crystal  space group  system  method  remark  result  measured
MgZnO2  P3m1  +2% biaxial strain in the (10-10) plane, other dimensions held  PBE+D3  -  electron effective mass 0.24 m_e  -
Zr4RuPt3Si4  Pm  +3% uniaxial strain along [010], other dimensions held  GGA-PBE  -  mean nearest-neighbor separation 2.601 Å; d_min(Ru–first shell) 2.455 Å; first-shell Ru bond distance (max.) 2.502 Å  -
Mg3Sb2  P-3m1  -  GGA-PBEsol  doubtful: the gap is so narrow that the bands may be inverted  direction-averaged hole mass mh (harmonic mean) 0.173 m_e  hole mass = 0.57 m_e (hexagonal, density-of-states)
TiO2  P42/mnm  on the lattice of HfO2  GGA-PBEsol  without LO-TO splitting  highest Γ-point phonon frequency 612 1/cm  unstrained TiO2 (rutile, P42/mnm): highest zone-centre phonon = 826 cm⁻¹ (Raman)
CGe2Si  Pmm2  +2% uniaxial strain along [010], other dimensions held  GGA-PBE  doubtful  energy difference ΔE with respect to the unstrained lattice 3.655 meV/atom  -
Al4SSe2Te  P3m1  -  PET-OMAD-S+D3(BJ) (machine-learned potential)  -  volume per atom 24 Å³ per atom  -
BaMnGe  P4/nmm  -  GGA-PBE  -  cell parameter a 4.329 Å; cell length c 9.469 Å; density 4.957 g cm⁻³; mean nearest-neighbor separation 2.825 Å; d_min(Mn–first shell) 2.558 Å; first-shell Mn bond distance (max.) 2.558 Å  a = 4.521, c = 7.906 Å (diffraction)
2H-carborundum  -  started as wurtzite  r²SCAN  doubtful: it includes the strain energy of another functional's geometry  E_f -0.4 eV/atom  SiC (β, cubic, F-43m): formation enthalpy = -65.3 kJ/mol (298 K)
Ba2O6TiZr  P4/mmm  +2% uniaxial strain along [001]  r²SCAN  -  cell parameter a 5.759 Å; cell length c 4.209 Å; density 6.064 g cm⁻³; mean nearest-neighbor separation 2.192 Å; d_min(Ba–first shell) 2.879 Å; first-shell Ba bond distance (max.) 2.929 Å  -
HO2Sc  R-3m  -  r2SCAN+D3(BJ)  -  cell parameter a 3.211 Å; cell length c 13.44 Å; density 3.238 g cm⁻³; mean nearest-neighbor separation 1.434 Å; shortest interatomic distance involving Sc 2.123 Å  HO2Sc (orthorhombic, Cmcm): density = 3020 kg/m³, or 3.02 g/cm³
Ni2O7Si2Tl2  Ama2  -  r²SCAN  -  largest on-site spin moment 1.710 μ_B  -
SnPtSe4  -  sheet  GGA-PBE  -  E_vac − E_CBM 4.6 eV  -